First-principles data

Ge3HfO16Si4 (P1) by PBE0 => calculated band gap 7.08 eV
GaPN2O (Cm) by GW (G₀W₀@PBE) => calculated band gap 5.92 eV
O3SrTi (P4mm) by RPBE => calculated band gap 1.82 eV [experimental value: O3SrTi (cubic perovskite, Pm-3m): band gap = 3.2 eV]
(11-20)-oriented C2SiTi surface (P3m1), 8.1 Å thick film by DFT-LDA => calculated band gap 0.92 eV
Ga3PAsSb (Imm2) by DFT (PBEsol) => calculated band gap 0.25 eV
Cu2TlSe2 (I4/mmm), (100) surface, 3.8 Å film by r2SCAN+SOC => calculated band gap 0.00 eV
1T-HfSe2, freestanding sheet, 3L by DFT (PBE) => calculated band gap 0.44 eV [experimental value: bulk HfSe2 (P-3m1): band gap = 1.1 eV]
tetradymite (Bi2Te2S) (R-3m) by DFT-LDA (remark: doubtful: the gap is so narrow that the bands may be crossed or inverted) => calculated band gap 0.05 eV [experimental value: band gap = 0.22 eV (polycrystal, from the Seebeck coefficient against temperature)]